Simulation summary

| formula | symmetry | case | method | result | measured |
|---|---|---|---|---|---|
| Ti4FeCu3 | #123 | - | optB88-vdW | magnetic moment 0.2 μ_B/atom | - |
| wurtzite CdTe | P63mc | +3% shear strain between [0001] and [11-20] | r²SCANh | calculated band gap 1.7 eV | CdTe (P63mc): band gap 1.47 eV (film, UV-Vis absorption) |
| Cs2CuTlF6 | #225 | - | r2SCAN | magnetic moment 0.2 μ_B/atom | - |
| Mg3In2Sn3 | Immm | - | r2SCAN | unit cell dimension a 4.381 angstrom; cell length b 4.425 angstrom; c 19.83 angstrom; mass per unit volume 5.690 g/cm3; nearest-neighbor distance averaged over all atoms 3.115 angstrom | - |